Calculated properties

| Crystal | Symmetry | Case | Functional | Remark | Result | experiment |
|---|---|---|---|---|---|---|
| (001)-oriented nickel monogermanide surface | P4/nmm, No. 129 | 19.2 Å film | OFR2 | doubtful: it includes the strain energy of another functional's geometry | surface energy per unit area 1.43 J m-2 | - |
| Mo₂Ti₃Zn | - | (101) slab, about 9 Å thick ({310} on the underlying cubic axes), with V for the outermost Ti | hybrid DFT (HSE06) | - | average DOS within approximately ±0.2 eV of the Fermi level 0.671 states/eV per atom | - |
| (010)-oriented BrClHTl surface | Cm, No. 8 | 12.5 Å film | DFT (r2SCAN) | - | theoretical energy band gap 3.88 eV | - |
| Yb2Ni4As3P | Amm2 | - | DFT (LDA) | 4f levels left out | theoretical energy band gap 0.00 eV | - |
| (010)-oriented ClO₂SbSr surface | P2₁/m, No. 11 | 6.2 Å film | hybrid DFT (HSE06) | - | conduction band minimum below the vacuum level 1.45 eV | - |
| IrSrTi | P4/nmm, No. 129 | - | DFT (r2SCAN) | - | average DOS within approximately ±0.4 eV of the Fermi level 0.865 states/eV per atom | - |
| Mo₃TaTi₂ | P3m1, No. 156 | neutral antisite titanium on the tantalum sublattice (Ti_Ta), 36-atom cell, from the pure elements | DFT-PBEsol | - | formation energy E_f 0.07 eV | - |
| P-AlCTi₃ | - | - | hybrid DFT (HSE06) | - | average DOS within approximately ±0.4 eV of the Fermi level 0.448 states/eV per atom; Hill shear modulus 118.5 GPa; VRH Young's modulus 288.9 GPa; elastic stiffness coefficient c11 362.7 GPa; elastic stiffness coefficient c12 75.59 GPa; elastic stiffness coefficient c44 104.2 GPa | shear modulus 83.4 GPa (powder), Young's modulus 208.9 GPa (powder) |
| CrPTa | P31m, No. 157 | - | hybrid DFT (HSE06) | doubtful: the run may have ended in a false, metastable or unconverged electronic or spin state | highest spin magnetic moment among all atomic sites 0.044 Bohr magnetons | - |
| Ga₃Pt₄SiY₂ | P-4m2, No. 115 | lead atom occupying a silicon lattice site (Pb_Si), 1 in 4 | DFT (r2SCAN) | - | substitution energy E_sub 1.77 eV | - |
| CaZrIr2 | P4/mmm | - | hybrid DFT (HSE06) | - | theoretical energy band gap 0.00 eV | - |
| O₁₁SrTa₄ | P6₃22, No. 182 | vanadium atom occupying a tantalum lattice site (site 2 of 2), 1 in 8 | hybrid DFT (HSE06) | - | substitution energy E_sub 2.86 eV | - |